Computed values

orthorhombic MoPt (Pmma), +0.5% uniaxial deformation along [001]; DFT-r2SCAN; lattice constant a 4.470 Å; lattice constant b 2.725 Å; lattice constant c 4.979 Å; density 15.93 g/cm³; mean distance to the nearest neighbour 2.725 Å; shortest distance from Mo to its first shell of neighbours 2.725 Å; vs measured: MoPt (Pmma): a = 4.475, b = 2.729, c = 4.914 Å (on the paper's own axes); unstrained MoPt (phase not stated): density 15.7 g/cm³ (approximate)
cubic Cr2Ru (Fd-3m); DFT-r2SCAN; lattice constant a 6.617 Å; density 9.405 g/cm³; mean distance to the nearest neighbour 2.474 Å; mean distance from Cr to its 6 nearest neighbours 2.339 Å